Simulation summary

LaOCl in R-3m by r²SCAN -> volume 23.5 Å³ per atom [measured: LaOCl (P4/nmm): volume 19.46 Å³/atom (diffraction)]
MoAsTe in P63/mmc by the Wannier-Mott model (on r²SCAN's masses and permittivity) -> exciton Bohr radius (Wannier-Mott model) 22.2 Å, excitonic binding energy EB from the Mott–Wannier model 0.019 eV
ordered Te2I0.5Br0.5 in C2/m by rev-vdW-DF2 -> volume 34.8 Å³ per atom
MoOBr4 in I4 by r²SCAN+D4 -> total magnetic moment per atom 0.00 μB per atom